Simulation summary

Calculations on tetragonal germanium carbide (GeC) in P4$_2$/mnm with rev-vdW-DF2 yield an average volume per atom of 13.0 Å^3/atom. With DFT-PBEsol, we obtain for SrNi2P2 in I4/mmm an average volume per atom of 15.9 Å^3/atom. With DFT-PBEsol, we obtain for monoclinic Ti$_2$TaW$_5$ in C2/m an average volume per atom of 15.8 Å^3/atom. Calculations on Ruddlesden-Popper Ba$_2$ZrO$_4$ in I4/mmm with PET-OMAD-S (machine-learned potential) yield an average volume per atom of 16.6 Å^3/atom. In the lab, Ba2ZrO4 (I4/mmm) shows a volume of 17.16 Å³/atom (diffraction). Calculations on monoclinic Sn$_5$Si$_7$ in Cm (P = 3 GPa) with DFT (LDA) yield an average volume per atom of 25.0 Å^3/atom. With DFT-PBEsol, we obtain for orthorhombic indium monosulfide (InS) in Pnnm ((001)-plane biaxial strain: +0.8%) (remark: doubtful: it relaxed to a cell whose proportions differ from the given one's by over 8%) an average volume per atom of 23.3 Å^3/atom. Experiment gives unstrained InS (Pnnm) a volume of 23.29 Å³/atom (diffraction). Calculations on scheelite-type zirconium germanate with rigid-ion Morse (force field) yield an average volume per atom of 10.5 Å^3/atom. Experimentally, ZrGeO4 (I41/a) has a volume of 10.41 Å³/atom (diffraction). With SevenNet-l3i5+D3(BJ) (machine-learned potential), we obtain for rhombohedral ordered Ba$_{0.5}$Ca$_{0.5}$F in R$\bar{3}$m (uniaxial [11$\bar{2}$0] strain of +0.8%) an average volume per atom of 25.2 Å^3/atom. Calculations on orthorhombic ZnBiI in Cmcm (uniaxial [001] strain of -0.8%) with DFT (LDA) yield an average volume per atom of 34.1 Å^3/atom. With DFT (r2SCAN), we obtain for TiV2C2 in Immm an average volume per atom of 11.1 Å^3/atom. Calculations on monoclinic K$_4$H$_2$ClBr in P2/m ((001)-plane biaxial strain: +3%) with DFT (r2SCAN) yield an average volume per atom of 29.5 Å^3/atom. With r2SCAN+D3(BJ), we obtain for Hf3Zr2S6Se4 in P3m1 (at 1 GPa) an average volume per atom of 22.9 Å^3/atom. With SevenNet-0 (machine-learned potential), we obtain for HfMn2O6 in P-31m (remark: not the ground state) an average volume per atom of 10.7 Å^3/atom. With GAM, we obtain for Be2GeTiP4 in I-4 an average volume per atom of 18.3 Å^3/atom. With r2SCAN+D3(BJ)-ATM, we obtain for FrScSe2 in R-3m an average volume per atom of 29.6 Å^3/atom. Calculations on tetragonal In$_3$AuAs$_4$ in I$\bar{4}$2m with hybrid DFT (HSE06) yield an average volume per atom of 27.5 Å^3/atom. With DFT (r2SCAN), we obtain for KSe4S4 in I-4 an average volume per atom of 32.2 Å^3/atom. Calculations on trigonal Co$_2$AlSi$_2$ in P$\bar{3}$m1 ((0001)-plane biaxial strain: +1%) with DFT (r2SCAN) yield an average volume per atom of 12.2 Å^3/atom. Calculations on tetragonal Hf$_3$RuIn$_2$ in P4/mmm with PET-OMAD-S (machine-learned potential) yield an average volume per atom of 19.7 Å^3/atom. With DFT-PBEsol, we obtain for zinc-blende ZnS (uniaxial [001] strain of +2%) an average volume per atom of 19.3 Å^3/atom. In experiments on unstrained ZnS (F-43m), the volume is 19.78 Å³/atom (diffraction). Calculations on tetragonal ordered Zr$_{0.5}$Ti$_{2.5}$Sn in I4/mmm with OFR2 yield an average volume per atom of 18.3 Å^3/atom. With r2SCAN+D3(BJ), we obtain for monoclinic chlorine (Cl) in P2$_1$/c an average volume per atom of 27.1 Å^3/atom. Measurements on Cl (Cmce) find a volume of 28.86 Å³/atom (113 K, diffraction). With hybrid DFT (HSE06), we obtain for cubic ordered HgTe$_{0.25}$Se$_{0.75}$ in P$\bar{4}$3m an average volume per atom of 31.0 Å^3/atom. With hybrid DFT (HSE06), we obtain for tetragonal ZnAl$_2$SnN$_4$ in I$\bar{4}$ an average volume per atom of 11.8 Å^3/atom. With vdW-DF2, we obtain for tetragonal La$_3$AuGa$_2$ in P4/mmm an average volume per atom of 29.6 Å^3/atom. With DFT (r2SCAN), we obtain for monoclinic AgPb$_2$Br$_5$ in C2/c an average volume per atom of 29.8 Å^3/atom. When it is measured, the volume is 29.22 Å³/atom (diffraction). Calculations on trigonal Zr$_3$SSe$_5$ in P3m1 ((0001)-plane biaxial strain: +2%) with rVV10 yield an average volume per atom of 26.3 Å^3/atom. Calculations on Pt3Pd in I4/mmm with DFT-PBEsol yield an average volume per atom of 14.9 Å^3/atom. Calculations on trigonal SrScPt$_2$Ga$_2$ in P$\bar{3}$m1 with PET-MAD-S 1.6 (machine-learned potential) yield an average volume per atom of 20.7 Å^3/atom. With DFT (LDA), we obtain for MgPb2Se3 in P-3m1 an average volume per atom of 24.9 Å^3/atom. Calculations on cubic CuGaAl in F$\bar{4}$3m with DFT-PBEsol yield an average volume per atom of 15.5 Å^3/atom. With mBEEF, we obtain for tetragonal Ti$_2$Mo in P4/mmm an average volume per atom of 16.0 Å^3/atom.